DFT results

Compound & Symmetry & Case & Method & Remark & Average volume per atom [A^3/atom] & measured \\
\hline
Hf2Zr4C3N3 & C2/m & +2.4% biaxial strain in the (100) plane & PET-OMAD-S (machine-learned potential) & - & 13 & - \\
Ni2GeSi & P21 & -0.8% biaxial strain in the (001) plane & PET-OMat-S (machine-learned potential) & - & 12 & - \\
HfZrS4 & P-3m1 & -3% uniaxial strain along [1-100] & MACE-MPA-0+D3(BJ) (machine-learned potential) & - & 21 & - \\
Ta$_3$VO$_8$ & P2/m & -2% (001) biaxial strain & r2SCAN meta-GGA & - & 11 & - \\
MoSn2 & P6222 & - & r2SCAN meta-GGA & - & 19 & - \\
2H-WSe$_2$ & P6$_3$/mmc & - & DFT-LDA & - & 19 & volume = 20.26 Å³/atom (diffraction) \\
ZrWSn$_2$Se$_4$S$_4$ & C2/m & - & r2SCAN meta-GGA & - & 25 & - \\
Li$_2$AgSb & F$\bar{4}$3m & - & PET-OMat-S (machine-learned potential) & - & 18 & volume = 17.83 Å³/atom (diffraction) \\
polar orthorhombic HfO$_2$ & Pca2$_1$ & -1.2% (001) biaxial strain & PET-OMAD-S (machine-learned potential) & - & 11 & unstrained HfO2 (P21/c): volume = 11.53 Å³/atom (diffraction) \\
SrCd4S5 & R-3m & at 3 GPa & DFT (PBEsol) & - & 20 & - \\
VTa$_2$N$_3$ & P$\bar{6}$m2 & - & DFT (PBE) & - & 10 & - \\
SiGe3 & P-4m2 & +3.6% biaxial strain in the (001) plane & DFT-LDA & - & 22 & - \\
Li$_2$TaSbO$_6$ & R$\bar{3}$ & - & DFT (PBE) & - & 11 & - \\
Al$_5$P$_4$As & I$\bar{4}$ & -2% (001) biaxial strain & GFN1-xTB (tight binding) & - & 21 & - \\
MgSiN2 & R3m & - & PW91 & - & 11 & - \\
WGeSiO$_6$ & P2 & - & CHGNet 0.3.0 (machine-learned potential) & doubtful: it relaxed to a cell whose proportions differ from the given one's by over 8% & 18 & - \\